Simulation summary

DFT (r2SCAN) run on spinel CdIn2O4 [Fd-3m] finished: formation energy = -1.7 eV/atom
DFT (LDA) run on kieserite-type FeSO4·H2O finished: formation energy = -1.4 eV/atom; vs measured: formation enthalpy -1243.7 kJ/mol for FeSO4(H2O) (298 K)
PBE+D3 run on dolomite CaMg(CO3)2 [R-3] finished: formation energy = -2.2 eV/atom; vs measured: formation enthalpy -2324 kJ/mol (powder, 298.15 K, HCl solution calorimetry)
BEEF-vdW run on VDyO4 [I41/amd] finished: formation energy = -3.1 eV/atom
BEEF-vdW run on tetragonal PbTiO3 [P4mm] finished: formation energy = -2.3 eV/atom; vs measured: formation enthalpy -1198.7 kJ/mol (macedonite, 298.15 K)
optB88-vdW run on K2B4O7 [P-1] finished: formation energy = -2.6 eV/atom; vs measured: K2B4O7 (phase not stated): formation enthalpy -796.9 kcal/mol (polycrystal, 298 K, solution calorimetry)
r2SCAN+rVV10 run on chalcopyrite GaCuS2 [I-42d] finished: formation energy = -0.7 eV/atom
r2SCAN+D3 run on CuSr2O2Br2 [I4/mmm] finished: formation energy = -2.2 eV/atom
hybrid DFT (HSE06) run on K3Mo10O30 [C2/m] finished: formation energy = -2.0 eV/atom
DFT (LDA) run on MnSiO3 clinopyroxene finished: formation energy = -2.4 eV/atom; vs measured: MnSiO3 (rhodonite, P-1): formation enthalpy -2.7348 eV/atom (298.15 K)
DFT (PBEsol) run on Al4BaSe7 [Pc] finished: formation energy = -1.1 eV/atom
B3LYP run on AlCaSiN3 [Cc] finished: formation energy = -1.5 eV/atom
DFT (PBEsol) run on Hg3Tl2S4 [C2/c] finished: formation energy = -0.2 eV/atom
BLYP run on Sn3NaK3Se8 [P4/nbm] finished: formation energy = -0.8 eV/atom
PBE0 run on gamma-Ag2WO4 [Fd-3m] finished: formation energy = -1.3 eV/atom; vs measured: Ag2WO4 (phase not stated): formation enthalpy -221.2 kcal/mol (298 K)
optB88-vdW run on BiTl2P2S7 [C2/c] finished: formation energy = -0.4 eV/atom